Simulation summary

Experimentally, MnBi2Se4 (C2/m) has an ordered moment of 3.45 μB (single crystal, for Mn, 4.2 K, single-crystal neutron diffraction). MnBi<sub>2</sub>Se<sub>4</sub> (C2/m, monoclinic) was studied in GGA-PBEsol, where its largest atomic spin magnetic moment equals 4.073 μ_B.